DFT results

As measured, Pd3P2S8 (P-3m1) has an optical gap of 2.2 eV (approximate value). Pd3P2S8 (P-3m1) (on the r2SCAN+rVV10 structure) was studied in mTASK, where its calculated band gap equals 2.1 eV.
LiBaB9O15 (No. 167) (at the r²SCAN equilibrium geometry) was studied in CAM-B3LYP, where its calculated band gap equals 10.4 eV.
Within vdW-DF3-opt2, AlV4S8 (F-43m) is found to have a calculated band gap of 0.0 eV.
Within DD-r²SCANH with spin-orbit coupling, Zn2MoO4(TeO3) (P21) (on the r2SCAN structure) is found to have a calculated band gap of 5.9 eV.
CaSnSiO5 (C2/c) was studied in HSE06, corrected for spin-orbit coupling, where its calculated band gap equals 5.3 eV.
As measured, BaTi4O9 (Pmmn) has a band gap of 3.7 eV. barium tetratitanate (No. 59) was studied in PBE, where its calculated band gap equals 2.8 eV.
As measured, CaZn2N2 (P-3m1) has a band gap of 1.98 eV (trigonal, isostructural to CaMg2N2, ceramic, 10 K, photoluminescence). Within r²SCANh, CaZn2N2 (P-3m1) is found to have a calculated band gap of 1.8 eV.
RbClO3 (R3m) was studied in vdW-DF-cx, where its calculated band gap equals 5.1 eV.
As measured, HgCr2S4 (Fd-3m) has an optical gap of 1.4 eV (spinel, 298 K). mercury chromium sulfide (No. 227) (at the r²SCAN equilibrium geometry) was studied in mTASK, where its calculated band gap equals 0.8 eV.
Experimentally, GaSb (F-43m) has a band gap of 0.7 eV (zincblende, 300 K). Within B3LYP, zinc-blende gallium antimonide (No. 216) (cell and ions relaxed in r2SCAN+rVV10) is found to have a calculated band gap of 0.9 eV.
In the lab, BaAg2SnS4 (I222) shows a band gap of 1.77 eV (powder, UV-Vis-NIR diffuse reflectance). BaAg2SnS4 (No. 23) (at the r²SCAN equilibrium geometry) was studied in B3LYP, where its calculated band gap equals 1.7 eV.
Experiment gives SbTeI (phase not stated) an optical gap of 1.25 eV (along c, light polarised E parallel to c). Within HISS, antimony telluroiodide (No. 12) (cell and ions relaxed in r2SCAN+rVV10) is found to have a calculated band gap of 1.4 eV.
Within G0W0 from HSE06, antifluorite sodium selenide (cell and ions relaxed in r2SCAN+rVV10) is found to have a calculated band gap of 4.4 eV.
In experiments on Bi4Ge3O12 (I-43d), the band gap is 4.1 eV (eulytite, 298 K, approximate). eulytite-type bismuth germanate (at the r²SCAN equilibrium geometry) was studied in HISS, where its calculated band gap equals 5.6 eV.
Experimentally, Te (P3121) has a band gap of 0.32 eV (300 K, direct). trigonal tellurium (No. 152) (cell and ions relaxed in r2SCAN+rVV10) was studied in QSGW with the vertex, where its calculated band gap equals 0.6 eV.
When CsCuS6 (P-1) is measured, the band gap is 2.2 eV. CsCuS6 (P-1) was studied in HSE06, where its calculated band gap equals 2.3 eV.
When Na2In2GeS6 (Cc) is measured, the band gap is 3.17 eV (powder, 298 K, UV-vis diffuse reflectance). Within revPBE+D3, Na2In2GeS6 (No. 9) is found to have a calculated band gap of 2.3 eV.
Experimentally, In4Te3 (Pnnm) has a band gap of 0.48 eV (In4Se3 type, orthorhombic, direct). Within G0W0 from r²SCAN, plus r²SCAN's shift by spin-orbit coupling, tetraindium tritelluride (No. 58) (cell and ions relaxed in r2SCAN+rVV10) is found to have a calculated band gap of 0.6 eV.
In the lab, HgCl (I4/mmm) shows a band gap of 3.5 eV. Within HSE06, calomel (mercurous chloride) (cell and ions relaxed in r2SCAN+rVV10) is found to have a calculated band gap of 3.3 eV.
Measurements on MnF2 (P42/mnm) find a band gap of 9.0 eV (rutile). Within HSEsol, rutile MnF2 (P42/mnm) is found to have a calculated band gap of 4.6 eV.
Experiment gives BaZnOS (Cmcm) a band gap of 3.9 eV (powder, diffuse reflectance). barium zinc oxysulfide (No. 63) was studied in HSEsol, where its calculated band gap equals 3.2 eV.
In experiments on RbCu2VS4 (Ama2), the band gap is 1.45 eV (optical measurement). Within G0W0 from r²SCAN, RbCu2VS4 (No. 40) (at the r²SCAN equilibrium geometry) is found to have a calculated band gap of 2.0 eV.
Within HSE06, ytterbium(II) chloride (No. 61) is found to have a calculated band gap of 3.4 eV.
Experiment gives Cd2GeO4 (Pnma) a band gap of 3.15 eV (indirect). Within HSE06, olivine cadmium orthogermanate (at the r²SCAN equilibrium geometry) is found to have a calculated band gap of 2.8 eV.